| Crystal | Symmetry | System | Theory | Result | observed |
|---|---|---|---|---|---|
| GeAs2CTe5 | P3m1, no. 156 | - | rev-vdW-DF2 | lattice constant a 3.994 Å; unit-cell parameter c 16.29 Å; density 6.435 g cm⁻³; mean distance to the closest neighbouring atom 2.754 Å | - |
| TiSi2C3 | P3m1, no. 156 | pressure: 5 GPa | DFT (PBEsol) | lattice constant a 2.786 Å; unit-cell parameter c 9.290 Å; density 3.726 g cm⁻³; mean distance to the closest neighbouring atom 1.831 Å; min. C–1NN distance 1.542 Å; largest C–ligand distance in the first coordination shell 1.678 Å | - |
| Pd3AlPb2Br2 | Imm2 | at 4.5 GPa | rev-vdW-DF2 | lattice constant a 3.915 Å; length of lattice vector b 4.361 Å; unit-cell parameter c 20.38 Å; density 8.787 g cm⁻³; mean distance to the closest neighbouring atom 2.682 Å; min. Br–1NN distance 2.664 Å | - |
| orthorhombic PdS2 | Pbca | - | rev-vdW-DF2 | lattice constant a 5.511 Å; length of lattice vector b 5.588 Å; unit-cell parameter c 7.384 Å; density 4.981 g cm⁻³; mean distance to the closest neighbouring atom 2.183 Å | a = 5.46, b = 5.541, c = 7.531 Å (powder, on the paper's own axes), density 4.75 g/cm³ |